When orthorhombic LiMnO2 (+0.5% biaxial strain parallel to (010)) is calculated with PET-OMat-S+D3(BJ) (machine-learned potential), the atomic volume is 9.4 A^3/atom. In experiments on unstrained LiMnO2 (Pmmn), the volume is 9.17 Å³/atom (diffraction).
When GaSc2B3Sb6 in P3m1 is calculated with PBEsol, the density of electronic states g(E) within roughly 0.4 eV on either side of the Fermi level is 0.685 states/eV per atom.
We ran mBJ on lead zirconium titanium oxide (Pb3ZrTi2O9) in Cmmm (remark: doubtful) and found that its effective mass of electrons is 0.91 m0.
We ran GLLB-SC on Tl3AsS3 in R3m (at a pressure of 1 GPa) and found that its effective mass of electrons is 0.34 m0.
When strontium titanium tin oxide (Sr2TiSnO6) in Pmm2 is calculated with HSE06, the theoretical direct band gap is 4.224 eV.
We ran PBEsol on a free-standing 2D crystal of cadmium manganese chloride (CdMnCl4) (isotropic in-plane strain of +1.2%) and found that its net magnetization is 0.83 μB/atom.
We ran GLLB-SC on ordered GeS0.125Se0.875 in Cm (-2.25% [010] uniaxial strain) (remark: doubtful) and found that its hole effective mass m_h* harmonically averaged over directions is 0.463 m0.
We ran MACE-MPA-0 (machine-learned potential) on ordered AgCl0.8Br0.2 in C2/m (-3% biaxial strain parallel to (001)) and found that its strain energy per atom is 4.075 meV atom⁻¹ and its mean in-plane stress σ_∥ (positive = tensile) is -0.971 GPa.
When GaAlNAs in Pmc2_1 is calculated with PBEsol (remark: doubtful: it includes the strain energy of another functional's geometry), the formation energy per atom is -0.45 eV atom⁻¹.
We ran PBE on Ga2TiO5 in C2/c (+1.6% uniaxial strain along [010]) (remark: doubtful) and found that its hole effective mass m_h* harmonically averaged over directions is 1.080 m0.
When Sc4YN5 in Immm is calculated with SevenNet-0 (machine-learned potential) (remark: without LO-TO splitting), the highest phonon wavenumber at q = 0 (without LO–TO splitting) is 633 cm⁻¹.
When the Fe-Co compound FeCo7 in P4/mmm (-0.5% [100] uniaxial strain) is calculated with PBE, the net magnetization is 1.73 μB/atom.
When tantalum tungsten silicide (TaWSi2) in R-3m is calculated with PBEsol, the density of electronic states g(E) within roughly 0.2 eV on either side of the Fermi level is 0.736 states/eV per atom and the ⟨v_F⟩ is 4.621 10⁵ m/s.
When moncheite (PtTe2) is calculated with PBE+D3(BJ), the atomic volume is 24.1 A^3/atom. Measurements on it find a volume of 24.43 Å³/atom (diffraction).
We ran PBE on yttrium scandium aluminum nitride (YScAlN3) in Imm2 and found that its lowest zone-center optical phonon frequency (negative if imaginary) is -223.0 cm⁻¹.
When A-type Y2O3 in P-3m1 is calculated with CHGNet 0.3.0 (machine-learned potential), the atomic volume is 13.9 A^3/atom. Measurements on Y2O3 (Ia-3) find a volume of 14.87 Å³/atom (diffraction).
When In2GaPSb2 in Imm2 is calculated with PET-OMat-S (machine-learned potential), the Debye temperature from elastic constants is 228.8 K.
We ran MACE-MPA-0+D3(BJ) (machine-learned potential) on ordered Cd0.5Zn0.5SnO3 in R3 (+3% biaxial strain parallel to (10-10)) and found that its atomic volume is 12.8 A^3/atom.
We ran PBE on Al2GaNP2 in P3m1 and found that its atomic volume is 17.7 A^3/atom.
When a free-standing 2D crystal of ZrNBr (isotropic in-plane strain of +2%) is calculated with HSE06, the valence band maximum below the vacuum level is 7.00 eV.
When the Rb-Au-Sn compound Rb4Au7Sn2 in R-3m (-0.75% [0001] uniaxial strain) is calculated with PBEsol, the density of electronic states g(E) within roughly 0.4 eV on either side of the Fermi level is 0.255 states/eV per atom, the strain energy per atom is 0.263 meV atom⁻¹ and the σ_uniaxial (tensile > 0) is -0.328 GPa.
When monoclinic WP2 (+0.8% [010] uniaxial strain) is calculated with SCAN, the theoretical VBM–CBM gap is 0.00 eV. Measurements on unstrained WP2 (Cmc21) find a band gap of 0 eV (a metal, no gap).
We ran HSE06@PBE on BaFCl in P4/nmm (+1.5% biaxial strain in the (001) plane) and found that its theoretical direct band gap is 6.890 eV.
We ran PET-OMat-S (machine-learned potential) on the Ru-Ir compound Ru2Ir in P-3m1 and found that its formation energy per atom is 0.03 eV atom⁻¹.